Simulation summary

formula, symmetry, case, method, cell volume per atom [Å3/atom], experiment
SnZnSeTe, "R3m, No. 160", -, DFT (LDA), 25.0, -
Hg4SnGeSe8, "C2, No. 5", -, PET-OMAD-S (machine-learned potential), 26.8, -
tetragonal perovskite strontium hafnium oxide, -, (001)-plane biaxial strain: +3%, DFT-PBE, 14.5, -
NaLiO8Cl2, "Amm2, No. 38", (100)-plane biaxial strain: -1.2%, DFT-PBE, 13.5, -
cubic lanthanum titanium trioxide, "Pm-3m, No. 221", (001)-plane biaxial strain: -1.2%, PET-MAD-S 1.6 (machine-learned potential), 11.9, unstrained LaTiO3 (Pm-3m): volume 12.05 Å³/atom (diffraction)
TaNbP2, "Imm2, No. 44", -, PET-MAD-S 1.6 (machine-learned potential), 15.8, -
MgZnO2, "P3m1, No. 156", -, DFT-PBE, 12.3, -
rocksalt lithium bromide, "Fm-3m, No. 225", at 1.5 GPa, rSCAN, 19.7, LiBr (Fm-3m) at ambient pressure: volume 20.81 Å³/atom (diffraction)
LiCu7O4, "C2/m, No. 12", -, MACE-MPA-0 (machine-learned potential), 13.1, -
dimagnesium silicate, "P-3m1, No. 164", -, MACE-MPA-0 (machine-learned potential), 10.8, Mg2SiO4 (Pnma): volume 10.34 Å³/atom (diffraction)
BiNb2SbS4, "P-3m1, No. 164", (0001)-plane biaxial strain: +0.5%, PET-OMat-S (machine-learned potential), 21.8, -
InAlPAs, "Pm, No. 6", -, DFT-PBEsol, 24.0, -